{"compound": "K2CaCl4", "space_group": "C2/m", "method": "DFT (r2SCAN)", "volume per atom [Å³ per atom]": 28.8}
{"compound": "Ga3AlAsSb3", "space_group": "Pmm2", "method": "mBEEF", "volume per atom [Å³ per atom]": 27.5}
{"compound": "NiSn", "space_group": "P63/mmc", "system": "uniaxial strain ∥ [0001]: +1.5%", "method": "WC", "volume per atom [Å³ per atom]": 16.8, "lab value": "unstrained NiSn (P63/mmc): volume = 18.18 Å³/atom (diffraction)"}
{"compound": "HfSnO4", "space_group": "C2/c", "system": "+1.5% biaxial strain in the (100) plane", "method": "MACE-MPA-0 (machine-learned potential)", "volume per atom [Å³ per atom]": 11.9}
{"compound": "InAl2AsSb2", "space_group": "P3m1", "method": "r2SCAN+SOC", "volume per atom [Å³ per atom]": 29.0}
{"compound": "MgIn2GeN4", "space_group": "I-42m", "system": "(100)-plane biaxial strain: -1.5%", "method": "hybrid DFT (HSE06)", "volume per atom [Å³ per atom]": 13.3}
{"compound": "LiGeSb", "space_group": "P63mc", "method": "DFT (r2SCAN)", "volume per atom [Å³ per atom]": 24.2}
{"compound": "Pb4SnTe5", "space_group": "R-3m", "method": "MACE-MPA-0 (machine-learned potential)", "volume per atom [Å³ per atom]": 34.9}
{"compound": "B2 PdCu", "method": "DFT (PBEsol)", "volume per atom [Å³ per atom]": 13.0, "lab value": "volume = 13.34 Å³/atom (diffraction)"}
{"compound": "AlSb", "method": "DFT (r2SCAN)", "volume per atom [Å³ per atom]": 29.5, "lab value": "volume = 28.86 Å³/atom (diffraction)"}
{"compound": "Ti5Ga", "space_group": "Cmmm", "system": "uniaxial strain ∥ [001]: +3%", "method": "hybrid DFT (HSE06)", "volume per atom [Å³ per atom]": 16.7}
{"compound": "CaCl2", "space_group": "Fm-3m", "method": "DFT (r2SCAN)", "volume per atom [Å³ per atom]": 25.1, "lab value": "CaCl2 (Pnnm): volume = 28.09 Å³/atom (diffraction)"}